Q: What does GGA-PBEsol give for MnFe5CoNi (space group Immm) (-1.5% biaxial strain in the (001) plane)?
A: The net moment is 2.01 μB/atom.

Task: estimate the GGA-PBEsol result for Ti3NbAlCo (space group Amm2).
Answer: net moment 0.05 μB/atom

Task: estimate the GGA-PBEsol result for In4MnPd5 (space group P4/mmm) (remark: not the ground state).
Answer: net moment 0.41 μB/atom

Q: What does TASK give for inverse Heusler Mn2CoAl?
A: The net moment is 2.00 μB/atom.
When it is measured, the saturation moment per atom is 0.4825 μB (polycrystal, spontaneous magnetisation from isotherms at 2 K up to 10 T).

Task: estimate the LAK result for orthorhombic La2FePdGe4 (space group #38) (spins ferromagnetic).
Answer: net moment 0.32 μB/atom

Task: estimate the OFR2 result for orthorhombic MgIrRuMnC (space group #47) (remark: not the ground state).
Answer: net moment 0.68 μB/atom

Q: What does HSE12 give for tetragonal LaFe2Zn2C (space group #123)?
A: The net moment is 0.99 μB/atom.

Task: estimate the PBEsol+SOC result for full-Heusler ZrCo2Ga (-1% biaxial strain in the (001) plane).
Answer: net moment 0.24 μB/atom

Q: What does DFT-LDA give for trigonal YFeI (space group #164) (on the lattice of YGaI)?
A: The net moment is 0.37 μB/atom.

Q: What does r²SCAN give for FeAlO4 (space group P21/c) (remark: not the ground state)?
A: The net moment is 0.50 μB/atom.

Task: estimate the GGA-PBEsol result for Rh3Co4Ag (space group Pmm2).
Answer: net moment 1.06 μB/atom

Task: estimate the PBEsol+SOC result for ErPdAs (space group F-43m) (on the lattice of ErPdSb).
Answer: net moment 0.85 μB/atom

Q: What does GGA-PBEsol give for cubic Cr2AuSe4 (space group #227) (spins parallel)?
A: The net moment is 0.76 μB/atom.

Task: estimate the HSE result for hexagonal Gd2O3 (space group P-3m1) (+1.5% biaxial strain in the (10-10) plane).
Answer: net moment 2.80 μB/atom

Q: What does LDA (VWN) give for trigonal LaIrSbO6 (space group #149) (-4.5% biaxial strain in the (0001) plane, other dimensions held)?
A: The net moment is 0.10 μB/atom.

Task: estimate the GGA-PBEsol result for hexagonal Ru9Co (space group #187).
Answer: net moment 0.14 μB/atom